Simulation summary

Q: What does PBEsol give for ordered Hf0.25Ti0.75O2 (space group Cm, no. 8) (+2.4% equibiaxial strain in (010), other strain components zero) (remark: doubtful)?
A: The me* is 2.50 m0.

Q: What does PBE+D3 give for Al5NP4 (space group Imm2, no. 44) (remark: without LO-TO splitting)?
A: The ω_max(Γ) is 637 1/cm.

Q: What does Stillinger-Weber (force field) give for ordered ZnS0.25Se0.5Te0.25 (space group Pmm2, no. 25) (uniaxially strained by +2% along [100], zero transverse strain)?
A: The strain energy is 3.981 meV atom⁻¹ and the longitudinal stress in uniaxial tension (+) or compression (−) is 2.657 GPa.

Q: What does GFN1-xTB (tight binding) give for InGa3N3Sb (space group Pmm2, no. 25) (+0.8% uniaxial strain parallel to [100])?
A: The atomic volume is 16 Å³ per atom.

Task: estimate the mBJ result for 24R-SiC (space group R3m, no. 160) (+3% equibiaxial strain in (0001), other strain components zero).
Answer: me* 0.46 m0
As measured, unstrained SiC (phase not stated) has an electron mass of 0.6 m_e.

Q: What does rigid-ion Morse (force field) give for GeZrO4 (space group P21/c, no. 14)?
A: The B0 is 264 GPa.
As measured, GeZrO4 (I41/a) has a bulk modulus of 238 GPa (high-pressure angle-dispersive powder X-ray diffraction).

Q: What does PBE give for Hf2MoN3 (space group P-3m1, no. 164) (ε_biax = +2.4% in the (0001) plane) (remark: doubtful)?
A: The strain energy is 12.12 meV atom⁻¹.

Q: What does Tersoff (force field) give for 4H-Ge (space group P63/mmc, no. 194) (ε_biax = +4.5% in the (0001) plane)?
A: The strain energy is 47.75 meV atom⁻¹ and the average in-plane stress (tensile positive) is 6.922 GPa.

Task: estimate the PBEsol result for α-quartz SiO2 (ε_biax = -4.5% in the (0001) plane) (remark: without LO-TO splitting).
Answer: ω_max(Γ) 1131 1/cm
Measurements on unstrained SiO2 (P3221) find a highest zone-centre phonon of 1157 cm⁻¹ (1.5 K, infrared reflectivity fit).

Q: What does PBEsol give for zinc-blende MnN (space group F-43m, no. 216) (ε_biax = -2% in the (110) plane)?
A: The atomic volume is 9 Å³ per atom.

Task: estimate the r²SCAN result for Ni7Si4 (space group P-6m2) (+1% biaxial strain in the (0001) plane).
Answer: density of states within about 0.4 eV of the Fermi energy 0.471 states/eV per atom

Task: estimate the PET-OMat-S+D3(BJ) (machine-learned potential) result for TaNbBi2 (space group C2).
Answer: softest optical mode frequency at q = 0 (negative if unstable) 36.04 1/cm

Q: What does HSE06 give for ordered Si0.5Ge0.5 (space group P3m1, no. 156) (external pressure of 3 GPa)?
A: The theoretical smallest direct gap is 1.239 eV.

Q: What does GW (G0W0@PBE) give for MoSSe (space group P-6m2, no. 187) (ε_biax = -2.25% in the (0001) plane)?
A: The theoretical smallest direct gap is 1.575 eV.

Q: What does PET-OMat-S (machine-learned potential) give for Pb5SnSe6 (space group P2/m) (+1.6% biaxial strain in the (010) plane)?
A: The strain energy is 3.649 meV atom⁻¹ and the average in-plane stress (tensile positive) is 1.197 GPa.

Q: What does PBEsol give for HfVO4 (space group I-4m2, no. 119) (ferromagnetic (101) planes stacked antiferromagnetically)?
A: The maximum site-projected spin moment is 0.682 μB.

Task: estimate the AM05 result for NiMnSb (space group I-4m2, no. 119) (remark: not the ground state).
Answer: magnetization M 0.0 Bohr magnetons per atom
Experimentally, NiMnSb (F-43m) has a saturation moment per atom of 1.34 μB (polycrystal, 5 K, SQUID magnetometry).

Task: estimate the PBE+D3(BJ) result for W2MoReS8 (space group Imm2, no. 44) (-2.4% uniaxial strain parallel to [100]).
Answer: density of states within about 0.4 eV of the Fermi energy 0.214 states/eV per atom, strain energy 6.410 meV atom⁻¹ and longitudinal stress in uniaxial tension (+) or compression (−) -5.194 GPa

Q: What does PBEsol give for LuF3 (space group P-3m1, no. 164) ([1-100], [11-20] shear strain component = +3%) (remark: without LO-TO splitting)?
A: The ω_max(Γ) is 457 1/cm.
In the lab, unstrained LuF3 (Pnma) shows a highest zone-centre phonon of 528 cm⁻¹ (295 K, polarized Raman).

Q: What does PBE give for ZrTiGeSi3 (space group C2) (-3% biaxial strain in the (001) plane)?
A: The cell parameter a is 4.877 angstrom, the b is 8.340 angstrom, the c is 5.084 angstrom, the crystal density is 5.407 g/cm^3, the mean nearest-neighbor separation is 2.624 angstrom and the min. Ti–1NN distance is 2.650 angstrom.

Task: estimate the PBE result for ordered Sc0.5Al0.5N (space group P4/mmm, no. 123) (remark: doubtful).
Answer: softest optical mode frequency at q = 0 (negative if unstable) 152.3 1/cm, mean electronic dielectric constant ε∞ 9.135 and static refractive index n(0) averaged over directions 3.022

Q: What does PBE give for HfSiC2 (space group R3m, no. 160) (ε_biax = +1.5% in the (0001) plane) (remark: without LO-TO splitting)?
A: The ω_max(Γ) is 756 1/cm.

Q: What does PBEsol give for PdPt5Ge3 (space group Amm2) (at 12 GPa)?
A: The cell parameter a is 3.414 angstrom, the b is 11.46 angstrom, the c is 6.625 angstrom, the crystal density is 16.65 g/cm^3, the mean nearest-neighbor separation is 2.472 angstrom and the min. Ge–1NN distance is 2.416 angstrom.

Task: estimate the PBE result for InB2Sb3 (space group P3m1, no. 156).
Answer: atomic volume 23 Å³ per atom